With PET-OMAD-S (machine-learned potential), we obtain for rock-salt LaP a polycrystalline shear modulus in the Voigt-Reuss-Hill approximation of 20.15 GPa, a modulus of elasticity (Hill average) of 54.98 GPa, a C11 of 151.6 GPa, a C12 of 25.65 GPa, a C44 of 7.02 GPa and a ν_H of 0.364.
With DFT-PBEsol, we obtain for tetragonal ZnF₂ a polycrystalline shear modulus in the Voigt-Reuss-Hill approximation of 35.62 GPa, a modulus of elasticity (Hill average) of 96.62 GPa, a C11 of 126.5 GPa, a C12 of 98.45 GPa, a C13 of 94.28 GPa and a C33 of 198.7 GPa. Experiment gives ZnF2 (P42/mnm) a shear modulus of 39.4 GPa, a C11 of 125.5 GPa, a C12 of 91.8 GPa, a C13 of 83 GPa and a C33 of 192.2 GPa.
Calculations on pyrite-type CuS₂ with PET-OMAD-S (machine-learned potential) yield a polycrystalline shear modulus in the Voigt-Reuss-Hill approximation of 29.89 GPa, a modulus of elasticity (Hill average) of 80.91 GPa, a C11 of 117.0 GPa, a C12 of 79.69 GPa, a C44 of 40.97 GPa and a ν_H of 0.354.
With DFT (LDA), we obtain for rock-salt CaSe a polycrystalline shear modulus in the Voigt-Reuss-Hill approximation of 37.87 GPa, a modulus of elasticity (Hill average) of 93.16 GPa, a C11 of 133.5 GPa, a C12 of 19.57 GPa, a C44 of 28.65 GPa and a highest Γ-point phonon frequency of the simulation cell of 210.4 cm⁻¹.
With DFT-PBEsol, we obtain for aluminum gallium nitride (Al₃GaN₄) in P-4m2 a polycrystalline shear modulus in the Voigt-Reuss-Hill approximation of 115.4 GPa, a modulus of elasticity (Hill average) of 290.0 GPa, a C11 of 393.1 GPa, a C12 of 48.02 GPa and a C13 of 156.4 GPa.
With PET-OMAD-S (machine-learned potential), we obtain for AlB₃As₄ in P-43m a polycrystalline shear modulus in the Voigt-Reuss-Hill approximation of 71.04 GPa, a modulus of elasticity (Hill average) of 174.8 GPa, a highest Γ-point phonon frequency of the simulation cell of 639.1 cm⁻¹, a mixing energy relative to AlAs and BAs in the F-43m structure of 205.3 meV per atom, a ν_H of 0.230 and a H_V (empirical estimate) of 10.73 GPa.
Calculations on ZnSiN2 in R-3m (+3% uniaxial strain along [1-100]) with DFT-PBEsol yield a polycrystalline shear modulus in the Voigt-Reuss-Hill approximation of 117.4 GPa, a modulus of elasticity (Hill average) of 301.3 GPa, an E_strained − E_unstrained of 9.938 meV per atom, a stress along the uniaxial loading direction (positive for tension) of 12.55 GPa and a ν_H of 0.283.
With DFT-PBEsol, we obtain for strontium lead fluoride (SrPbF₄) in P4/mmm a polycrystalline shear modulus in the Voigt-Reuss-Hill approximation of 28.68 GPa, a modulus of elasticity (Hill average) of 76.37 GPa, a highest Γ-point phonon frequency of the simulation cell of 342.5 cm⁻¹, a mixing energy relative to PbF₂ and SrF₂ in the Fm-3m structure of -2.333 meV per atom, a ν_H of 0.331 and a longitudinal wave velocity of the polycrystalline aggregate of 4.276 km s⁻¹.
With DFT-PBEsol, we obtain for yttrium gold oxide (YAuO₂) in P6₃/mmc (in the unit cell of YAgO₂) a polycrystalline shear modulus in the Voigt-Reuss-Hill approximation of 32.92 GPa, a modulus of elasticity (Hill average) of 90.73 GPa, a C11 of 176.1 GPa, a C12 of 68.79 GPa and a C13 of 94.76 GPa.
With PET-OMAD-S (machine-learned potential), we obtain for O3-LiCoO₂ a polycrystalline shear modulus in the Voigt-Reuss-Hill approximation of 89.36 GPa, a modulus of elasticity (Hill average) of 225.0 GPa, a C11 of 379.8 GPa, a C12 of 105.5 GPa, a C13 of 59.88 GPa and a C33 of 238.1 GPa. In the lab, it shows a shear modulus of 80 GPa (pulse-echo ultrasound) and a Young's modulus of 198 GPa (pulse-echo ultrasound).
Calculations on CuAu-ordered InGaP2 in P-4m2 (+3% biaxial strain in the (001) plane) with DFT-PBEsol yield a polycrystalline shear modulus in the Voigt-Reuss-Hill approximation of 38.92 GPa, a modulus of elasticity (Hill average) of 97.54 GPa, a C11 of 121.4 GPa, a C12 of 26.49 GPa and a C13 of 51.09 GPa.
Calculations on magnesium cadmium telluride (MgCd₂Te₃) in P3m1 with DFT-PBEsol yield a polycrystalline shear modulus in the Voigt-Reuss-Hill approximation of 13.26 GPa, a modulus of elasticity (Hill average) of 35.80 GPa, a C11 of 61.64 GPa, a C12 of 31.37 GPa and a C13 of 27.16 GPa.
Calculations on wurtzite ZnO in P63mc (at 12 GPa) with PET-OMAD-S (machine-learned potential) yield a polycrystalline shear modulus in the Voigt-Reuss-Hill approximation of 26.87 GPa, a modulus of elasticity (Hill average) of 77.08 GPa, a C11 of 232.3 GPa, a C12 of 183.6 GPa, a C13 of 167.2 GPa and a C33 of 258.3 GPa. Experimentally, ZnO (P63mc) at ambient pressure has a Young's modulus of 123.5 GPa (bulk reference value, conventional grain size) and a C11 of 209.7 GPa (single crystal). Experimentally, ZnO (hexagonal, P63mc) at ambient pressure has a C12 of 117.7 GPa. Experimentally, ZnO (wurtzite, P63mc) at ambient pressure has a shear modulus of 45 GPa and a C33 of 209.5 GPa (298 K). Experimentally, ZnO (zincite, P63mc) at ambient pressure has a C13 of 105.1 GPa (single crystal, 298 K).
Calculations on Pb₂SnSTe₂ in P-3m1 with PET-OMAD-S (machine-learned potential) yield a polycrystalline shear modulus in the Voigt-Reuss-Hill approximation of 22.40 GPa, a modulus of elasticity (Hill average) of 57.91 GPa, a C11 of 75.33 GPa, a C12 of 24.87 GPa, a C13 of 39.63 GPa and a C33 of 60.15 GPa.
With PET-OMAD-S (machine-learned potential), we obtain for B1 CdO a polycrystalline shear modulus in the Voigt-Reuss-Hill approximation of 48.96 GPa, a modulus of elasticity (Hill average) of 131.4 GPa, a C11 of 205.5 GPa, a C12 of 104.8 GPa, a C44 of 48.08 GPa and a ν_H of 0.342.
With DFT-PBEsol, we obtain for cooperite (PtS) (-0.75% axial strain in the [001] direction) a polycrystalline shear modulus in the Voigt-Reuss-Hill approximation of 33.10 GPa, a modulus of elasticity (Hill average) of 92.58 GPa, a C11 of 215.9 GPa, a C12 of 67.02 GPa and a C13 of 142.4 GPa.